Computed values

formula & symmetry & system & theory & remark & result & measured \\
\hline
CrFe4B2Si & I4/mcm & at 10 GPa & DFT (r2SCAN) & - & magnetic moment 1.03 μ_B/atom & - \\
ZnGeN2 & R3m & +0.8% biaxial strain in the (0001) plane & DFT (PBEsol) & without LO-TO splitting & highest Γ-point phonon frequency 761 cm^-1 & unstrained ZnGeN2 (Pna21): highest zone-centre phonon 785.9 cm⁻¹ (single crystal, polarized micro-Raman) \\
AgCuS (silver copper sulfide) & Cmcm & - & PBE+D3(BJ) & - & elastic Debye temperature θ_D 211.9 K & - \\
ZrGeSi2O8 & C2/m & +2.4% biaxial strain in the (001) plane, other dimensions held & DFT (PBEsol) & - & theoretical energy gap 2.67 eV & - \\
In4BP5 & Cm & +2% biaxial strain in the (001) plane & DFT (PBE) & - & total energy per atom referenced to zero strain 6.292 meV atom⁻¹; average in-plane normal stress (+ tensile, − compressive) 2.207 GPa & - \\
Au-Ag-In compound AuAg9In2 & Cmmm & at 12 GPa & DFT (PBEsol) & - & theoretical energy gap 0.00 eV & - \\
HfS2 (hafnium sulfide) & - & two-dimensional structure, +4% uniaxial strain along a shortest lattice vector, other dimensions held & revPBE & - & theoretical lowest direct bandgap 1.868 eV & - \\
MgZn5O6 (magnesium zinc oxide) & R3 & at 2 GPa & optB88-vdW & - & theoretical energy gap 1.37 eV & - \\